Simulation summary

Sn2InPd3 [C2/m], Ga_In center, 1 in 6
functional: r2SCAN meta-GGA
a: 7.033 Å
unit-cell parameter b: 12.18 Å
cell length c: 5.585 Å
mean distance between the dopant and its 6 nearest neighbours: 2.583 Å
volume change per atom: -1.102 %

GaAuZr [F-43m]
functional: PET-OMat-S (machine-learned potential)
G_Hill: 47.97 GPa
Hill Young's modulus E_H: 127.0 GPa
C11: 167.3 GPa
C12: 96.71 GPa
C44: 58.89 GPa
VRH Poisson's ratio: 0.324

AlGa2N3 [Pm], neutral V_N center (site 3 of 6), 24-atom cell
functional: DFT (PBEsol)
calculated width of the largest electronic gap close to E_F: 1.538 eV
calculated highest occupied to lowest unoccupied eigenvalue gap: 0.000 eV
experiment: AlGa2N3 (alloy, P63mc): band gap = 4.09 eV (film, photoluminescence peak)

NbVMoSi2 [Cmmm]
functional: HISS
near-Fermi-level density of states (DOS, window half-width ≈ 0.4 eV): 0.381 states/eV per atom
mixing enthalpy with respect to P4/mbm Nb2MoSi2 and P4/mbm V2MoSi2: 21.33 meV/atom

Mg3Y3IrPt2 [P-62m], (10-10) surface, 18.9 Å film
functional: r²SCAN+D3(BJ)
specific surface energy: 1.5 J/m²

NiB2O4 [C2/c], Br substituting for O (site 1 of 2), 12.5% Br
functional: optB88-vdW
remark: not the ground state
cell spin magnetic moment: 3 μ_B
largest local magnetic moment (spin contribution): 1.302 μ_B

B3 magnesium selenide, Er_Mg center, 1 in 27
functional: LC-ωPBE
largest local magnetic moment (spin contribution): 1.975 μ_B

CrCo5 [Cm]
functional: r2SCAN meta-GGA
remark: doubtful
wavenumber of the lowest-lying optical phonon at the Brillouin zone centre (negative if imaginary): 142.3 1/cm

MgCd3Sn2O8 [Imm2], In substituting for Sn, 1 in 4
functional: DFT (PBEsol)
cell spin magnetic moment: 1 μ_B
largest local magnetic moment (spin contribution): 0.152 μ_B

Ta4ZrC5 [I4/mmm]
functional: r²SCAN+SOC
calculated bandgap energy: 0.0 eV

ReSTe [P-1], two-dimensional crystal, 3 layers
functional: HSE06+D3
ionization potential (IP): 5.4 eV

NiRb2Cl5 (100) [I4mm], 17.6 Å film
functional: vdW-DF2
remark: doubtful: it includes the strain energy of another functional's geometry
specific surface energy: 0.2 J/m²